Task: estimate the DFT-PBE result for substitutional As on the S site (AsS) in a sheet of GaS (gallium monosulfide) (with 25% arsenic and +1.2% equibiaxial strain in the sheet plane) (remark: doubtful).
Answer: work function φ 5.68 eV

Q: What does DFT-PBEsol give for Al3As3InSb (Cm) (remark: doubtful: two programs disagree under PBEsol)?
A: The V/N is 25.6 Å³ per atom.

Q: What does DFT-PBE give for the CGe2Si5(100) surface (I-4) (thickness t = 13.2 Å)?
A: The surface formation energy is 1.33 J m⁻².

Task: estimate the PET-OMAD-S (machine-learned potential) result for AsClCuGa (Cc).
Answer: lowest optical-branch frequency at the BZ center (negative for an imaginary mode) 31.68 cm^-1

Task: estimate the MACE-MPA-0 (machine-learned potential) result for Ba2SrSn3O9 (P-3m1).
Answer: bulk modulus B0 135 GPa

In experiments on BN (cubic, F-43m), the electron affinity is -0.3 eV.
Q: What does DFT-PBE give for the (11-20) surface of w-BN (P63mc) (5.1 Å film)?
A: The electron affinity χ is 2.52 eV.

Task: estimate the DFT-PBEsol result for the CoNi2(100) surface (C2/m) (thickness t = 6.0 Å).
Answer: work function φ 5.16 eV

Q: What does DFT-PBEsol give for substitutional Mg on the Bi site (MgBi) in a sheet of Bi2S3Sb2Te3 (1 out of 4)?
A: The a-axis lattice constant is 3.963 angstrom, the lattice constant b is 7.160 angstrom, the vertical distance between the top and bottom atoms is 7.247 angstrom, the average bond length at the dopant site (6 nearest neighbors) is 2.821 angstrom and the relative variation of the area per atom is -2.826 %.

As measured, LaFeO3 (Pnma) has an ordered moment of 4.65 μB (for Fe, 43 K, neutron powder diffraction).
Q: What does DFT-PBEsol give for LaFeO3 (lanthanum orthoferrite) (Pm-3m)?
A: The near-Fermi-level density of states (DOS, window half-width ≈ 0.4 eV) is 0.491 states/eV per atom, the spin polarization near the Fermi level is -62.05 % and the highest spin magnetic moment among all atomic sites is 2.424 Bohr magnetons.

Q: What does DFT-PBEsol give for a thin (110)-oriented layer of Au (gold) (around 9 Å in thickness)?
A: The work function φ is 5.08 eV.

Task: estimate the DFT-PBEsol result for the CoNiSi2Ti(100) surface (I-4m2) (thickness t = 5.4 Å).
Answer: near-Fermi-level density of states (DOS, window half-width ≈ 0.2 eV) 1.163 states/eV per atom

Task: estimate the DFT-HSE06 result for a two-dimensional crystal of S4Se2Sn3 (remark: doubtful).
Answer: IP 6.64 eV

Task: estimate the PBE0 result for a neutral Ge-on-Si antisite (next to 4 Si) in GeSi3 (R3m) (64-atom cell).
Answer: calculated maximum gap around the Fermi energy 1.908 eV and calculated energy gap between occupied and unoccupied states 1.908 eV

Q: What does DFT-r2SCAN give for a two-dimensional crystal of 1T-platinum(IV) selenide (P-3m1) (4 monolayers) (remark: doubtful)?
A: The work function φ is 4.88 eV.

Task: estimate the PET-OMat-S (machine-learned potential) result for the ordered Hf0.75Zr0.25(11-20) surface (P-6m2) (thickness t = 8.0 Å).
Answer: surface formation energy 1.80 J m⁻²

Q: What does DFT-r2SCAN give for a (10-10) film of TaNbC2 (about 8 Å thick, with Ge for the outermost C)?
A: The near-Fermi-level density of states (DOS, window half-width ≈ 0.2 eV) is 0.637 states/eV per atom.